Computed values

## WC-type ruthenium monoboride, P = 3 GPa
DFT (LDA) results
atomic volume: 9.7 Å3/atom

## Ta-Ru compound Ta<sub>5</sub>Ru (space group No. 12), -1.5% (001) biaxial strain
BEEF-vdW results
DOS near E<sub>F</sub> (about ±0.2 eV): 0.730 states/eV per atom

## Ta-Mo compound Ta<sub>3</sub>Mo<sub>5</sub> (space group No. 44)
DFT-PBEsol results
DOS near E<sub>F</sub> (about ±0.2 eV): 0.487 states/eV per atom
Hill-averaged shear modulus G<sub>H</sub>: 108.8 GPa
VRH-averaged elastic modulus E: 285.9 GPa
Poisson's ratio (Voigt–Reuss–Hill average): 0.313
polycrystalline longitudinal elastic wave velocity v<sub>l</sub>: 5.504 km s⁻¹
S-wave velocity of the polycrystalline material: 2.871 km s⁻¹

## AgCu2F4 (space group P-42m), at 1 GPa
DFT-PBEsol results
DOS near E<sub>F</sub> (about ±0.2 eV): 0.752 states/eV per atom
spin polarization near E<sub>F</sub>: -98.47 %
largest local magnetic moment (spin contribution): 0.404 μB

## L1₂-ordered AgPt<sub>3</sub>, uniaxial [110] strain of +1%
WC results
remark: doubtful
DOS near E<sub>F</sub> (about ±0.2 eV): 0.949 states/eV per atom

## tricopper arsenide (Cu<sub>3</sub>As) (space group No. 223)
DFT-PBEsol results
remark: doubtful
DOS near E<sub>F</sub> (about ±0.2 eV): 0.290 states/eV per atom

## C<sub>18</sub>H<sub>10</sub>Cl<sub>2</sub>P<sub>2</sub> (space group No. 14)
r²SCAN+D3(BJ) results
conduction-band effective mass: 2.88 m₀

## triiron nitride (Fe<sub>3</sub>N) (space group No. 187)
DFT-r2SCAN results
DOS near E<sub>F</sub> (about ±0.2 eV): 0.787 states/eV per atom
average electron speed at the Fermi level: 2.041 10⁵ m/s
spin polarization near E<sub>F</sub>: -71.83 %
largest local magnetic moment (spin contribution): 2.844 μB
expt.: Fe3N (P6322): ordered moment 2.2 μB (powder, for Fe, 4.2 K, time-of-flight neutron diffraction)

## Ru-Ir-Co compound RuIrCo<sub>4</sub> (space group No. 12)
SevenNet-l3i5 (machine-learned potential) results
K<sub>0</sub>: 228 GPa

## Zr-Sn compound Zr<sub>2</sub>Sn (space group No. 194)
OFR2 results
heat of formation: -0.53 eV atom⁻¹

## strontium iron bismuth oxide (SrFeBi<sub>2</sub>O<sub>6</sub>) (space group No. 146), uud spin arrangement
DFT-HSE06 results
calculated VBM–CBM gap: 0.85 eV

## gold gallium selenide (AuGaSe<sub>2</sub>) (space group No. 84)
DFT-PBEsol results
atomic volume: 29.1 Å3/atom